Calculated properties

Calculations on Zn<sub>3</sub>GeO<sub>4</sub> (R3m, No. 160) with rVV10 yield a density of 5.356 g/cm³, a mean distance to the nearest neighbour of 2.013 Å, a lattice constant a of 3.399 Å, a lattice constant c of 30.93 Å and a mean distance from the Zn site to its 4 nearest neighbours of 2.081 Å. Calculations on tetragonal hafnium oxide (+2% equibiaxial strain in (110), other strain components zero) with PBEsol (remark: without LO-TO splitting) yield a top optical phonon of 653 cm⁻¹. Measurements on unstrained HfO2 (P21/c) find a highest zone-centre phonon of 773 cm⁻¹ (Raman scattering). With PBEsol, we obtain for Pb3ZrSn2O9 (Pmm2) (+1% biaxial strain in the (001) plane, other dimensions held) a mean electron mass of 0.38 electron masses. With rVV10, we obtain for WMoS2Te2 (P-6m2) (+1.6% biaxial strain in the (0001) plane, other dimensions held) a lowest optical phonon at the zone centre (negative if imaginary) of 24.76 cm⁻¹.